{"compound": "rhombohedral HfCoNiSi₃", "space_group": "#160", "system": "at 6 GPa", "method": "DFT-r2SCAN", "lowest zone-center optical phonon frequency (negative if imaginary) [1/cm]": 119.6}
{"compound": "orthorhombic MoRh₂Cu", "space_group": "#47", "method": "DFT-HSE06", "formation enthalpy [eV atom⁻¹]": -0.16}
{"compound": "cubic ScZrRhCu", "space_group": "#216", "method": "HISS", "elastic tensor component C44 [GPa]": 48.62, "VRH Poisson's ratio": 0.350, "longitudinal sound velocity v_l (polycrystalline) [km s⁻¹]": 5.278, "v_t (polycrystal) [km s⁻¹]": 2.532, "Debye temperature from elastic wave velocities [K]": 328.3}
{"compound": "Pd2B", "space_group": "C2/m", "system": "on the lattice of Ni2B", "method": "DFT-PBEsol", "EPC constant λ": 0.190, "electron MFP at 300 K [nm]": 24.60}
{"compound": "Zn2ScNO2", "space_group": "Cmc21", "method": "DFT-PBEsol", "ε(0)": 11.7}
{"compound": "monoclinic KMgCuS₂", "space_group": "#13", "method": "DFT-PBEsol", "remark": "without LO-TO splitting", "highest Γ-point phonon frequency [1/cm]": 420}
{"compound": "rhombohedral Ti₂GeO", "space_group": "#166", "method": "SevenNet-0 (machine-learned potential)", "remark": "doubtful: the cell is unstable against strain in DFT", "incompressibility [GPa]": 161}
{"compound": "Na2MoBr6", "space_group": "R-3", "method": "r2SCAN+rVV10", "DOS within ~0.2 eV of E_F [states/eV per atom]": 0.347, "DOS spin polarization near E_F [%]": 100, "max. atomic spin moment m_s [Bohr magnetons]": 1.677}
{"compound": "tetragonal LaCu₂SiAs", "space_group": "#107", "method": "PET-OMAD-S (machine-learned potential)", "lowest zone-center optical phonon frequency (negative if imaginary) [1/cm]": -40.50}
{"compound": "tetragonal CuAlI₄", "space_group": "#82", "method": "DFT-HSE06", "lowest zone-center optical phonon frequency (negative if imaginary) [1/cm]": 32.07}
{"compound": "β-HgS", "space_group": "F-43m", "method": "SCAN+rVV10", "mean atomic volume [A^3/atom]": 25.5, "experimental value": "volume 25.05 Å³/atom (diffraction)"}
{"compound": "Rb2CsIrO6", "space_group": "Fm-3m", "method": "DFT-PBEsol", "remark": "doubtful: two programs disagree under PBEsol", "strong-absorption onset (α = 10 μm⁻¹) [eV]": 1.454, "power reflection coefficient at 589 nm [%]": 71.21, "589 nm refractive index": 0.825, "extinction coefficient κ (λ = 589 nm)": 2.852, "193 nm refractive index": 1.675, "extinction coefficient κ (λ = 193 nm)": 1.276}
{"compound": "B19 WIr", "space_group": "Pmma", "system": "+0.8% biaxial strain in the (001) plane", "method": "DFT (LDA)", "mean atomic volume [A^3/atom]": 14.8, "experimental value": "unstrained WIr (Pmma): volume 14.78 Å³/atom (diffraction)"}
{"compound": "Cs2Se", "space_group": "Fm-3m", "method": "DFT-r2SCAN", "D_calc [g/cm³]": 3.795, "mean nearest-neighbor separation [Å]": 3.659, "unit-cell parameter a [Å]": 8.450, "average nearest-neighbor distance at the 8-coordinate Se site [Å]": 3.659, "experimental value": "Cs2Se (phase not stated): density 4.39 g/cm³ (pycnometric)"}
{"compound": "rhombohedral IrNiSi₄", "space_group": "#166", "method": "DFT-PBEsol", "lowest zone-center optical phonon frequency (negative if imaginary) [1/cm]": 80.94}
{"compound": "tetragonal LaYMo₂B₂N₂", "space_group": "#99", "method": "PET-OMat-S (machine-learned potential)", "elastic tensor component C44 [GPa]": 83.56, "VRH Poisson's ratio": 0.308}